With HSE06@PBE, we obtain for an isolated sheet of Ga4 S1 Se3 (remark: doubtful) an electron affinity of 3.52 eV.
With LDA, we obtain for Mo1 Te4 Ti1 (space group P-6m2) (under biaxial strain of -1.2% in the (0001) plane) a mean atomic volume of 24.2 Å³ per atom.
With PBE, we obtain for C5 Ge1 Si4 (space group P3m1) a mean atomic volume of 10.9 Å³ per atom.
With PBE, we obtain for Nb1 O5 Ta1 (space group Cm) an E_form of -2.71 eV per atom.
With r2SCAN+rVV10, we obtain for Al2 Cl8 K1 Rb1 (space group Cmmm) an E_form of -1.93 eV per atom.
With MACE-MPA-0 (machine-learned potential), we obtain for Cl1 K1 Se3 (space group R3m) an E_form of -0.45 eV per atom.
As measured, Ge1 S2 (I-42d) has a volume of 22.88 Å³/atom (diffraction). With LDA, we obtain for Ge1 S2 (space group Pa-3) a mean atomic volume of 17.2 Å³ per atom.
Calculations on O4 Sn1 Ti1 (space group R-3m) with LDA yield a calculated smallest direct gap of 1.453 eV.
With PBE, we obtain for F2 Fe2 O1 S2 Sr2 (space group I4/mmm) (ε = +2% along [100], all other strain components zero) (remark: doubtful) a DOS spin polarization near EF of -59.57 %.
With PBEsol, we obtain for As2 B1 Ga1 (space group P3m1) a ρ of 5.356 g/cm3, an average nearest-neighbor distance ⟨dNN⟩ of 2.197 Å, a cell length a of 3.658 Å, a unit-cell edge length c of 12.33 Å and an As-site bond distance averaged over the first neighbor shell of 2.253 Å.
Experimentally, CaS (Fm-3m) has a smallest direct gap of 5.34 eV (NaCl structure, 2 K, at X). Calculations on rock-salt CaS with HSE06 yield a calculated smallest direct gap of 4.350 eV.
Calculations on tetragonal PbTiO3 (space group P4mm) (+1.6% biaxial strain in the (110) plane) with PBE0 yield a calculated smallest direct gap of 4.511 eV.
In experiments on Si0.5Ge0.5 (diamond-type random alloy, Fd-3m), the highest zone-centre phonon is 490 cm⁻¹ (film, 300 K, Raman scattering). Calculations on 2H-SiGe with PET-OMat-S (machine-learned potential) (remark: without LO-TO splitting) yield a highest-frequency Γ mode without LO–TO splitting of 397 cm⁻¹.
With GFN1-xTB (tight binding), we obtain for wurtzite AlP a mean atomic volume of 21.5 Å³ per atom.
Calculations on As2 Mg1 O8 Si1 (space group Amm2) (+2% strain applied along the [010] axis) with r2SCAN yield a first-shell Si bond distance (max.) of 1.865 Å and a mean transverse strain ε_trans of -0.447 %.
With PBE, we obtain for Na3Co4Si4 (space group I-43m) a magnetization M of 0.00 μ_B/atom.
In the lab, unstrained SiO2 (amorphous) shows a refractive index of 1.46 (glass). In the lab, unstrained SiO2 (quartz (amethyst), P3121) shows a size of the birefringence of 0.009 (single crystal). In the lab, unstrained SiO2 (α-quartz, P3121) shows an electronic permittivity of 2.4. Calculations on beta-cristobalite SiO2 (space group I-42d) (under biaxial strain of +1.5% in the (001) plane) with PBE yield a min. optical phonon freq. at Γ (imag. as negative) of 108.0 cm⁻¹, an average electronic part of the relative permittivity of 2.172, a static refractive index n(0) averaged over directions of 1.474 and a Δn (ne − no) of -0.002.
When Mg0.25Zn0.75O (alloy, wurtzite, P63mc) is measured, the band gap is 3.8 eV (film, 300 K, optical absorption). With LDA, we obtain for Mg1 O4 Zn3 (space group P3m1) a calculated smallest direct gap of 1.215 eV.
Calculations on Nb4CN3 (space group Cmmm) with SevenNet-0 (machine-learned potential) yield a mean atomic volume of 11.2 Å³ per atom.
With PBE+D3, we obtain for Al2NP (space group P-6m2) a conduction-band effective mass of 0.15 mₑ.
With GFN1-xTB (tight binding), we obtain for C2 Ge5 Si3 (space group R3m) (biaxially strained by +3% in the (0001) plane, cell otherwise fixed) a N(E) within ~0.2 eV of EF of 0.093 states/eV per atom.
Calculations on an isolated sheet of Al1 N1 (+0.8% equibiaxial in-plane strain) with PBE yield an electron affinity of 2.50 eV.
With PBE, we obtain for Cd1 S2 Zn1 (space group P3m1) (+1.5% strain applied along the [1-100] axis) a cell length a of 4.047 Å, a unit-cell edge length c of 6.610 Å, a ρ of 4.330 g/cm3, an average nearest-neighbor distance ⟨dNN⟩ of 2.413 Å, a shortest S–neighbor distance in the first coordination shell of 2.352 Å and a first-shell S bond distance (max.) of 2.560 Å.
Calculations on Hf1 O4 Ti1 (space group I-4m2) (+2% strain applied along the [001] axis) with RPBE yield a strain energy of 2.076 meV/atom and an applied uniaxial stress (σ > 0 for tension) of 2.357 GPa.